{"formula": "Mg6ZrO8", "sg": "Fm-3m", "xc": "PBEsol+U+D3(BJ)-ATM", "Voigt-Reuss-Hill Poisson ratio ν_VRH": 0.211, "isotropic aggregate VP [km/s]": 8.269, "polycrystalline shear wave velocity [km/s]": 5.005, "ΘD (elastic) [K]": 756.9}
{"formula": "GaAlAsBi", "sg": "P3m1", "case": "on the lattice of GaAlAsSb", "xc": "r2SCAN", "calculated VBM–CBM gap [eV]": 0.00}
{"formula": "rock-salt ZrC", "sg": "Fm-3m", "case": "-2% uniaxial strain along [111]", "xc": "SG4", "minimum optical phonon frequency ω_min at the Γ point (imaginary modes negative) [cm^-1]": 442.0}
{"formula": "W2B", "sg": "I4/mcm", "case": "-0.75% biaxial strain in the (110) plane", "xc": "HSE06", "calculated VBM–CBM gap [eV]": 0.00, "measured": "unstrained W2B (I4/mcm): band gap 0 eV (a metal, no gap)"}
{"formula": "La4SnGe3", "sg": "Cm", "case": "-1% biaxial strain in the (010) plane", "xc": "PET-OMat-S (machine-learned potential)", "E(ε) − E(0) [meV/atom]": 2.202, "half-trace of the in-plane stress tensor (compression negative) [GPa]": -1.168}
{"formula": "InGaAl2N4", "sg": "Amm2", "xc": "PET-OMAD-S (machine-learned potential)", "remark": "without LO-TO splitting", "maximum zone-center phonon frequency (no LO-TO splitting) [cm^-1]": 715}
{"formula": "Si3 Zr2", "sg": "#43", "xc": "PBEsol", "remark": "without LO-TO splitting", "maximum zone-center phonon frequency (no LO-TO splitting) [cm^-1]": 385}
{"formula": "Cu2 In2 Ni2 Ti1 Zr1", "sg": "#115", "case": "at the lattice parameters of ZrTiPd2Cu2In2", "xc": "r2SCAN", "calculated VBM–CBM gap [eV]": 0.00}
{"formula": "Cu2 Ga1 Rh1", "sg": "#123", "xc": "PBEsol+DMFT", "maximum PM-phase persistent d-shell moment [μ_B]": 0.049, "largest unscreened (instantaneous) d-shell local moment [μ_B]": 1.119, "quasiparticle mass enhancement": 1.052}
{"formula": "Sr1 Te1", "sg": "#194", "case": "under uniaxial strain of -1.2% in the [11-20] direction", "xc": "revPBE0", "calculated lowest direct bandgap [eV]": 3.581, "measured": "unstrained Sr1 Te1 (Fm-3m): smallest direct gap 3.6 eV (optical spectroscopy)"}
{"formula": "Cl4 Se1 Te3 Zr2", "sg": "#8", "case": "under +3% shear between [100] and [010]", "xc": "HSE06", "minimum optical phonon frequency ω_min at the Γ point (imaginary modes negative) [cm^-1]": 53.30}
{"formula": "Ag1 Hf2 Mo1", "sg": "#123", "xc": "HSE06", "minimum optical phonon frequency ω_min at the Γ point (imaginary modes negative) [cm^-1]": 63.61}
{"formula": "Rh1 Ta1", "sg": "#123", "xc": "PBEsol", "ΘD (elastic) [K]": 334.8}
{"formula": "Sr2WO5", "sg": "C2/c", "xc": "r2SCAN", "volume per atom [Å^3/atom]": 14.6}
{"formula": "Al1 Pd1 Rh1 Zn1", "sg": "#99", "case": "under uniaxial strain of -1.5% in the [110] direction", "xc": "SOGGA", "volume per atom [Å^3/atom]": 13.3}
{"formula": "H2 Hf1 S1", "sg": "#160", "xc": "r2SCAN", "enthalpy of formation [eV/atom]": -1.01}